Y₂CrN [R3̄m, No. 166] was studied in HSE06 (remark: without LO-TO splitting), where its highest zone-center phonon frequency equals 364 cm⁻¹.
Sc3InO [Pm-3m] was studied in r2SCAN, where its density equals 5.062 g/cm³, its mean distance to the nearest neighbour equals 2.401 Å, its lattice constant a equals 4.434 Å and its mean distance from the In site to its 12 nearest neighbours equals 3.135 Å.
Within r2SCANh, Sn₃GeO₈ [Pmmm, No. 47] is found to have a theoretical smallest direct gap of 2.517 eV.
Li7TaO6 [R3] (+1.2% biaxial strain in the (0001) plane) was studied in r2SCAN, where its energy relative to the unstrained cell equals 1.510 meV/atom and its mean in-plane stress, positive in tension equals 2.162 GPa.
TiP₂O₆F₂ [P3̄m1, No. 164] (+1.5% biaxial strain in the (0001) plane, other dimensions held) was studied in SevenNet-l3i5+D3(BJ) (machine-learned potential), where its energy relative to the unstrained cell equals 4.419 meV/atom and its mean in-plane stress, positive in tension equals 3.521 GPa.
In₂SnF₄ [I4/mmm, No. 139] was studied in MS0, where its theoretical band gap equals 1.11 eV.
Within PBEsol, In2Ga5P7 [R3m] is found to have a volume of 21.6 Å³ per atom.
HfTaMo₂ [P4/mmm, No. 123] was studied in PET-OMAD-S (machine-learned potential), where its shear modulus (Hill average) equals 38.19 GPa, its Young's modulus (Hill average) equals 106.6 GPa, its elastic constant C11 equals 246.2 GPa, its elastic constant C12 equals 141.1 GPa, its elastic constant C13 equals 134.6 GPa and its elastic constant C33 equals 231.4 GPa.
Within r2SCAN, RuPd₂NiGe₂ [P4̄m2, No. 115] (+1.5% uniaxial strain along [001]) is found to have a lattice constant a of 3.653 Å, a lattice constant c of 6.486 Å, a density of 9.936 g/cm³, a mean distance to the nearest neighbour of 2.440 Å, a shortest distance from Ru to its first shell of neighbours of 2.429 Å and a longest distance from Ru to its first shell of neighbours of 2.583 Å.
Mo3In [P4/mmm] was studied in vdW-DF3-opt1, where its density of states within about 0.2 eV of the Fermi level equals 0.664 states/eV per atom and its mean Fermi velocity equals 3.294 10⁵ m/s.
Within HSE06, WO₃ [P4̄2₁m, No. 113] (+0.75% biaxial strain in the (001) plane) is found to have a theoretical band gap of 2.76 eV. When unstrained WO3 (monoclinic, P21/c) is measured, the band gap is 2.8 eV.
Within LDA, BeMg₃S₄ [P4̄3m, No. 215] is found to have a mean electron effective mass of 0.42 electron masses.
Within HSE06, BaSrZnMoO₆ [F4̄3m, No. 216] (remark: without LO-TO splitting) is found to have a highest zone-center phonon frequency of 836 cm⁻¹.
Cd₂SSe [R3m, No. 160] (+3% biaxial strain in the (0001) plane) was studied in HSEsol, where its theoretical smallest direct gap equals 1.417 eV.
YN [P6₃/mmc, No. 194] was studied in revPBE0, where its volume equals 17.1 Å³ per atom. In the lab, YN (Fm-3m) shows a volume of 14.65 Å³/atom (diffraction).
Within OFR2, In₂AlGaN₃As [Cm, No. 8] is found to have a theoretical band gap of 0.00 eV.
Within HSE06, TiTa₃ [P4/nmm, No. 129] is found to have a density of states within about 0.2 eV of the Fermi level of 1.284 states/eV per atom.
Within HSE06, HfV₂N [P4/nmm, No. 129] is found to have a theoretical band gap of 0.00 eV.
Within PBEsol, Cs₂Na₂Mg₄SbAs₃ [I4mm, No. 107] is found to have a bulk modulus of 20 GPa.
BaAg₂Al₃ [P6/mmm, No. 191] was studied in r2SCAN, where its resistivity times mean free path, ρλ (along c) equals 15.84 10⁻¹⁶ Ω m².
Within PBEsol, Na₂CaCl₄ [Cmmm, No. 65] is found to have a mean electron effective mass of 0.42 electron masses.
BaSrRh₄Ge₂As₂ [Amm2, No. 38] was studied in PET-OMAD-S (machine-learned potential), where its transverse speed of sound in a polycrystal equals 2.114 km/s and its elastic Debye temperature equals 258.7 K.
TaNi2Ga [Fm-3m] (on the lattice of HfNi2Ga) was studied in PBEsol, where its mean distance to the nearest neighbour equals 2.595 Å and its mean distance from the Ta site to its 8 nearest neighbours equals 2.595 Å.
TaVMn4Ga2 [I4/mmm] was studied in PET-OMat-S (machine-learned potential), where its formation energy equals -0.22 eV per atom.
Within HSE06, CsAlSe3 [Cc] is found to have a theoretical smallest direct gap of 2.923 eV.
Within r2SCAN, BaPd2Ge [R-3m] (remark: doubtful) is found to have a mean Fermi velocity of 5.878 10⁵ m/s.
GaAlN₂ [Cm, No. 8] (+2.25% uniaxial strain along [100]) was studied in r2SCAN, where its volume equals 11.0 Å³ per atom.
Within PET-MAD-S 1.6 (machine-learned potential), BaCdGa₃ [I4̄m2, No. 119] is found to have an elastic constant C44 of 41.11 GPa, a Poisson's ratio (Hill average) of 0.222, a longitudinal speed of sound in a polycrystal of 3.693 km/s, a transverse speed of sound in a polycrystal of 2.207 km/s and an elastic Debye temperature of 253.4 K.
La2RuCu3 [R-3m] was studied in SCAN+rVV10 (remark: doubtful: it includes the strain energy of another functional's geometry), where its formation energy equals -0.18 eV per atom.
Within HSE06, TiGaSi [Cmcm, No. 63] (at 6 GPa) is found to have a theoretical band gap of 0.00 eV.
Sc₂GeSe [R3̄m, No. 166] (+3.38% shear strain between [0001] and [1-100]) was studied in r2SCAN (remark: without LO-TO splitting), where its highest zone-center phonon frequency equals 264 cm⁻¹.
PbSi4C [Imm2] was studied in vdW-DF3-opt1, where its volume equals 19.4 Å³ per atom.